Simulation summary

MoFe2Co2 (space group #2) by DFT-r2SCAN → total magnetic moment per atom 1.72 μB/atom
Y6AsN2S2 (space group C2/m), (110) surface, 10.6 Å film by r2SCAN+D3(BJ) → WF 2.78 eV
Ta6NbWC4N4 (space group #42) by DFT-r2SCAN → mean W–neighbor distance (6 nearest neighbors) 2.233 Å
WMo2O6(001) slab (space group #136), 8.1 Å film by DFT-PBEsol → electronic density of states near the Fermi level (within about 0.2 eV) 0.430 states/eV per atom
ordered Sr3As0.5P1.5 (space group #8) by PET-OMAD-S (machine-learned potential) → ΔHf -1.07 eV atom⁻¹
VMnGa (space group I4mm), (100) surface, 11.8 Å film by DFT-PBEsol (remark: doubtful) → electronic density of states near the Fermi level (within about 0.2 eV) 0.754 states/eV per atom, electron spin polarization in an energy window around EF 13.54 %, largest local magnetic moment (spin contribution) 2.876 μB
CsK2HSe2O8 (space group #8) by DFT-HSE06 (remark: doubtful: the cells may differ in a second way, such as a distortion that only some of them made, so their differences needn't come from the stated change) → theoretical band gap Eg 5.76 eV
RuIr3 (space group #221) by r2SCAN+SOC → average volume per atom 14.0 Å³ per atom
Mg2TiAu3 (space group #123) by DFT-PBEsol → average volume per atom 17.1 Å³ per atom
ordered Bi2S1.5Se1.5(010) slab (space group #26), 11.5 Å film by DFT-PBEsol → E_vac − E_VBM 5.54 eV
RbKCdO2 (space group #107) by SOGGA → electron band mass 0.63 m_e
Hf3Ta2S5Se5 (space group P3m1), I substituting for S (site 1 of 5), 1 in 15 by r2SCAN+D3(BJ) → a 3.608 Å, lattice constant c 30.54 Å, average distance from the impurity site to the 3 nearest atoms 2.975 Å, per-atom volume change ΔV/V0 2.102 %
Ni2AgIn3 (space group #65) by DFT-PBEsol → electronic density of states near the Fermi level (within about 0.4 eV) 0.459 states/eV per atom
ScInS2 (space group #166) by SCAN0 → theoretical max. energy gap near EF 1.682 eV, theoretical HOMO-LUMO gap 1.682 eV
MnP-type iridium monosilicide(010) slab (space group #62), 6.5 Å film by vdW-DF3-opt1 → WF 4.98 eV [lab value: IrSi (Pnma): work function = 5.08 eV (photoemission in UHV)]
Ca2Al2O5 (space group Ima2), Se substituting for O (site 3 of 3), 1 in 20 by r2SCAN+D3(BJ)-ATM → substitution energy E_sub 4.77 eV
ScAuZnAl(110) slab (space group #216), 6.8 Å film by r2SCAN+D3(BJ)-ATM+SOC → WF 4.12 eV
Nb2MoNi(110) slab (space group #123), 4.5 Å film by DFT-PBEsol → WF 4.35 eV
V3Co (space group #223), Au atom occupying a Co lattice site, 1 in 8 by MACE-MPA-0 (machine-learned potential) → substitution energy E_sub 0.94 eV
Mo3Al8(100) slab (space group #12), 13.5 Å film by r2SCAN+SOC → electronic density of states near the Fermi level (within about 0.2 eV) 0.399 states/eV per atom
NbReS4 (space group P-1) by rVV10 → frequency of the lowest Γ-point optical mode (negative values denote imaginary frequencies) 87.02 cm⁻¹
Fe2CoNi (space group Pmmm), (110) surface, 4.0 Å film by vdW-DF2 → electronic density of states near the Fermi level (within about 0.2 eV) 1.009 states/eV per atom, electron spin polarization in an energy window around EF -63.53 %, largest local magnetic moment (spin contribution) 2.836 μB
Pb7Se6Te (space group #166), neutral Pb vacancy (site 3 of 4), 42-atom cell by DFT-HSE06 → theoretical max. energy gap near EF 1.032 eV, theoretical HOMO-LUMO gap 0.000 eV
InAl2C (space group P63/mmc) by DFT-PBEsol → frequency of the lowest Γ-point optical mode (negative values denote imaginary frequencies) 41.58 cm⁻¹